DFT results

3C-SiC, (110) surface plane, 9.3 Å film with H-terminated surfaces / LDA / electron affinity χ 3.28 eV
Ga4AlP5 [Imm2], (100) surface, 5.8 Å film / PBE / electron affinity χ 4.95 eV
InGa2Al3Te6, sheet / PBE (remark: doubtful) / electron affinity χ 3.40 eV
alpha-Ga$_2$O$_3$, (0001) surface plane, thickness t = 4.5 Å / r2SCAN+rVV10 / electron affinity χ 3.48 eV [lab value: Ga2O3 (C2/m): electron affinity 4 eV]
Hg$_3$STe$_2$ [P3m1], (11$\bar{2}$0) surface plane, thickness t = 6.7 Å / PBEsol / electron affinity χ 4.38 eV
Ga2TeSe [R3m], sheet, 2 layers / PBE0@PBE (remark: doubtful) / electron affinity χ 3.28 eV
delafossite AlAuO$_2$ [R$\bar{3}$m], (11$\bar{2}$0) surface plane, thickness t = 5.8 Å / PBE / electron affinity χ 3.86 eV
WSSe [P$\bar{3}$m1], 2D sheet, 3L / PBE+D3(BJ) (remark: doubtful) / electron affinity χ 4.28 eV
Zr$_4$S$_4$TeSe$_3$, 2D sheet / r2SCAN / electron affinity χ 5.25 eV
3R-WS$_2$ [R3m], 2D sheet, 1L / rSCAN / electron affinity χ 3.92 eV
Sn$_2$ZrS$_3$Se$_3$ [Cm], 2D sheet, 2L / r2SCAN+D3(BJ) (remark: doubtful) / electron affinity χ 5.51 eV
Rb$_2$S$_3$ [Cmc2$_1$], (100) surface plane, thickness t = 3.8 Å / HSE06@PBE / electron affinity χ 2.64 eV
zinc-blende CdTe [F-43m], (110) surface, 4.7 Å film / RPBE+D3 / electron affinity χ 3.02 eV [lab value: CdTe (F-43m): electron affinity 4.28 eV (p-type)]
rocksalt SnSe, (001) surface plane, thickness t = 12.0 Å / PBEsol / electron affinity χ 3.62 eV [lab value: SnSe (orthorhombic (GeS-type, Pnma)): electron affinity 4.03 eV ((100) face, photoemission plus optical absorption)]
zincblende GaN [F$\bar{4}$3m], (110) surface plane, thickness t = 6.4 Å / optB86b-vdW / electron affinity χ 4.39 eV [lab value: GaN (P63mc): electron affinity 4.1 eV]
SnGeSe2 [Pmc21], sheet, 1 layer / rVV10 (remark: doubtful) / electron affinity χ 3.85 eV
Cd$_4$BeSe$_2$Te$_3$ [Cm], (010) surface plane, thickness t = 6.5 Å / r2SCAN / electron affinity χ 3.69 eV
monoclinic AlGaO$_3$ [C2/m], (001) surface plane, thickness t = 22.2 Å / PBE / electron affinity χ 4.83 eV
Zn$_2$CdSSe$_2$ [Cm], (010) surface plane, thickness t = 6.1 Å / HSE06+D3(BJ) / electron affinity χ 3.56 eV
TaAgO$_3$ [R$\bar{3}$c], (11$\bar{2}$0) surface plane, thickness t = 10.9 Å / LDA / electron affinity χ 4.26 eV
beta-HfNI, 2D sheet, 3L / LDA / electron affinity χ 4.34 eV
MgNaAs [P4/nmm], (001) surface plane, thickness t = 14.2 Å / LAK / electron affinity χ 1.50 eV
SnPbS$_2$, 2D sheet / PW91 (remark: doubtful) / electron affinity χ 2.53 eV
ScInN2 [P4/mmm], (110) surface, 9.1 Å film / HSE06 / electron affinity χ 3.27 eV
2H-AlN, (11$\bar{2}$0) surface plane, thickness t = 6.3 Å / PBEsol / electron affinity χ 3.12 eV [lab value: AlN (wurtzite, P63mc): electron affinity 1.9 eV (298 K)]
delafossite CuLaO$_2$ [R$\bar{3}$m], (11$\bar{2}$0) surface plane, thickness t = 3.8 Å / r2SCAN / electron affinity χ 1.50 eV
ZrHf$_2$S$_6$ [R$\bar{3}$], 2D sheet, 1L / PBE+D3(BJ) / electron affinity χ 5.19 eV
LaNaO$_2$ [R$\bar{3}$m], (11$\bar{2}$0) surface plane, thickness t = 5.4 Å / PBE / electron affinity χ 1.59 eV
tetragonal HfO$_2$, (100) surface plane, thickness t = 9.0 Å / PBEsol / electron affinity χ 1.95 eV [lab value: HfO2 (phase not stated): electron affinity 2.5 eV]
ordered GaP$_{0.5}$Sb$_{0.5}$ [P3m1], (11$\bar{2}$0) surface plane, thickness t = 6.1 Å / PBEsol / electron affinity χ 4.73 eV
GeSb$_2$STe$_3$ [R3m], 2D sheet, 1L / HSE06 (remark: doubtful) / electron affinity χ 4.20 eV
Cd$_3$SeTe$_2$ [P3m1], (11$\bar{2}$0) surface plane, thickness t = 9.2 Å / PBE / electron affinity χ 4.13 eV